{"compound": "In4Se3S", "system": "neutral In vacancy (site 8 of 8) in a sheet, 32-atom cell", "method": "PBEsol+D3", "remark": "doubtful: the cells may differ in a second way, such as a distortion that only some of them made, so their differences needn't come from the stated change", "net spin magnetisation per cell [μB]": 0.997, "maximum spin magnetic moment on a single atom [μB]": 0.278}
{"compound": "La2CuSbS5", "space_group": "Ima2", "method": "TM", "calculated maximum bandgap in the neighbourhood of the Fermi energy [eV]": 1.618, "calculated occupied-unoccupied gap [eV]": 1.618, "measured": "band gap 2.06 eV"}
{"compound": "ZrMnCu4", "space_group": "No. 216", "method": "r²SCAN", "net spin moment [μB per atom]": 0.6}
{"compound": "SnGe3", "space_group": "P2/m", "system": "(100) surface, 13.6 Å film, hydrogen-capped", "method": "PET-OMat-S (machine-learned potential)", "remark": "doubtful: a label or description may not fit the structure that was computed", "γ (relative to bulk and molecular H2) [J m⁻²]": 0.226}